Simulation summary

Q: What does DFT (PBE) give for InLi3 in I4/mmm, No. 139?
A: The elastic constant C44 is 28.22 GPa.

Task: estimate the MACE-MPA-0 (machine-learned potential) result for GaB2N2P in P3m1, No. 156.
Answer: elastic constant C44 98.37 GPa, Poisson's ratio (Hill average) 0.312, Vickers hardness (empirical estimate) 11.87 GPa, longitudinal speed of sound in a polycrystal 8.245 km/s, transverse speed of sound in a polycrystal 4.309 km/s and elastic Debye temperature 670.0 K

Task: estimate the PET-MAD-S 1.6+D3(BJ) (machine-learned potential) result for In4TeSe2S in P3m1, No. 156.
Answer: elastic constant C44 10.31 GPa

Q: What does DFT (LDA) give for MnRuLa2O6 in Fm-3m, No. 225?
A: The elastic constant C44 is 20.80 GPa and the largest spin moment on one atom is 2.208 μB.

Task: estimate the PET-OMat-S (machine-learned potential) result for Co3CdMg2O6 in P3m1, No. 156.
Answer: elastic constant C44 62.32 GPa

Q: What does MACE-MPA-0 (machine-learned potential) give for ZnCuO2 in P3m1, No. 156?
A: The elastic constant C44 is 20.52 GPa, the Poisson's ratio (Hill average) is 0.413, the longitudinal speed of sound in a polycrystal is 5.326 km/s, the transverse speed of sound in a polycrystal is 2.045 km/s and the elastic Debye temperature is 301.0 K.

Task: estimate the MACE-MPA-0 (machine-learned potential) result for PbB2GeO6 in R-3, No. 148.
Answer: elastic constant C44 40.16 GPa, Poisson's ratio (Hill average) 0.304, longitudinal speed of sound in a polycrystal 5.747 km/s, transverse speed of sound in a polycrystal 3.051 km/s and elastic Debye temperature 451.5 K

Task: estimate the DFT (r2SCAN) result for fcc copper.
Answer: elastic constant C44 91.18 GPa, Poisson's ratio (Hill average) 0.341, longitudinal speed of sound in a polycrystal 5.075 km/s, transverse speed of sound in a polycrystal 2.492 km/s and elastic Debye temperature 369.2 K
When it is measured, the C44 is 75.4 GPa (at room temperature, by averaging published measurements, on single crystals), the Poisson's ratio is 0.343 (rolled), the longitudinal speed of sound is 4.76 km/s (293 K, ultrasonic), the transverse speed of sound is 2.325 km/s (polycrystal, 295 K) and the Debye temperature is 310 K (fcc, 298 K).

Task: estimate the DFT (PBEsol) result for Lu in Fm-3m.
Answer: elastic constant C44 36.04 GPa

Task: estimate the MACE-MPA-0 (machine-learned potential) result for Nb2TiN3 in P-3m1, No. 164.
Answer: elastic constant C44 173.1 GPa, Poisson's ratio (Hill average) 0.333, longitudinal speed of sound in a polycrystal 7.848 km/s, transverse speed of sound in a polycrystal 3.931 km/s and elastic Debye temperature 600.5 K

Q: What does SevenNet-l3i5 (machine-learned potential) give for Sn2PbBaO6 in P4/mmm, No. 123?
A: The elastic constant C44 is 80.21 GPa.

Task: estimate the PBE+D3(BJ) result for BiSbTe3 in R3m, No. 160.
Answer: elastic constant C44 37.07 GPa

Q: What does GFN1-xTB (tight binding) give for WZ indium monoarsenide?
A: The elastic constant C44 is 11.54 GPa, the Poisson's ratio (Hill average) is 0.373, the Vickers hardness (empirical estimate) is 2.218 GPa, the longitudinal speed of sound in a polycrystal is 3.596 km/s, the transverse speed of sound in a polycrystal is 1.619 km/s and the elastic Debye temperature is 178.8 K.
As measured, InAs (F-43m) has a Poisson's ratio of 0.28 (polycrystal), a longitudinal speed of sound of 4.28 km/s, a transverse speed of sound of 2.35 km/s and a Debye temperature of 249 K (bulk value). As measured, InAs (sphalerite, F-43m) has a Vickers hardness of 3.3 GPa.

Task: estimate the DFT (LDA) result for MoTiS4 in P-6m2, No. 187.
Answer: elastic constant C44 11.21 GPa

Q: What does PET-MAD-S 1.6 (machine-learned potential) give for BiLiCl6 in R-3, No. 148?
A: The elastic constant C44 is 10.61 GPa, the Poisson's ratio (Hill average) is 0.228, the longitudinal speed of sound in a polycrystal is 2.881 km/s, the transverse speed of sound in a polycrystal is 1.710 km/s and the elastic Debye temperature is 191.9 K.

Q: What does EDIP (force field) give for carborundum in P3m1, No. 156?
A: The elastic constant C44 is 142.2 GPa, the Poisson's ratio (Hill average) is 0.225, the Vickers hardness (empirical estimate) is 22.98 GPa, the longitudinal speed of sound in a polycrystal is 11.56 km/s, the transverse speed of sound in a polycrystal is 6.887 km/s and the elastic Debye temperature is 1041 K.
Measurements on SiC (3C, F-43m) find a Debye temperature of 1200 K (300 K). Measurements on SiC (6H, P63mc) find a microindentation hardness of 25 GPa (300 K). Measurements on SiC (phase not stated) find a Poisson's ratio of 0.17 (dense ceramic), a longitudinal speed of sound of 11.94 km/s (ceramic, sintered, 3.16 g/cm3) and a transverse speed of sound of 7700 m/s (ceramic, hot-pressed).

Task: estimate the PET-OMat-S (machine-learned potential) result for Mn2La2I in P-6m2, No. 187.
Answer: elastic constant C44 23.21 GPa, Poisson's ratio (Hill average) 0.253, longitudinal speed of sound in a polycrystal 3.349 km/s, transverse speed of sound in a polycrystal 1.927 km/s and elastic Debye temperature 212.1 K

Q: What does PET-MAD-S 1.6 (machine-learned potential) give for TaNbP2 in P-6m2?
A: The elastic constant C44 is 167.2 GPa.

Q: What does MACE-MPA-0 (machine-learned potential) give for CSi9 in R3m, No. 160?
A: The elastic constant C44 is 41.27 GPa, the Poisson's ratio (Hill average) is 0.281, the Vickers hardness (empirical estimate) is 6.800 GPa, the longitudinal speed of sound in a polycrystal is 7.897 km/s, the transverse speed of sound in a polycrystal is 4.357 km/s and the elastic Debye temperature is 546.2 K.

Task: estimate the DFT (LDA) result for Au2ClBr in R-3m, No. 166.
Answer: elastic constant C44 -8.23 GPa

Task: estimate the PET-OMat-S (machine-learned potential) result for WTeO6 in P4/mmm, No. 123.
Answer: elastic constant C44 76.52 GPa

Task: estimate the EAM (force field) result for Al5Ni in R-3c, No. 167.
Answer: elastic constant C44 40.80 GPa

Q: What does DFT (LDA) give for fcc palladium?
A: The elastic constant C44 is 86.98 GPa, the Poisson's ratio (Hill average) is 0.380, the longitudinal speed of sound in a polycrystal is 4.945 km/s, the transverse speed of sound in a polycrystal is 2.174 km/s and the elastic Debye temperature is 302.0 K.
Measurements on it find a C44 of 71.37 GPa (single crystal, 293 K, ultrasonic), a Poisson's ratio of 0.39 (fcc, 298 K, annealed), a longitudinal speed of sound of 4.68 km/s, a transverse speed of sound of 2.005 km/s (cubic, 0 K) and a Debye temperature of 274 K (fcc).

Task: estimate the SevenNet-l3i5 (machine-learned potential) result for SnInCu in P3m1, No. 156.
Answer: elastic constant C44 7.61 GPa, Poisson's ratio (Hill average) 0.453, longitudinal speed of sound in a polycrystal 2.881 km/s, transverse speed of sound in a polycrystal 0.842 km/s and elastic Debye temperature 101.4 K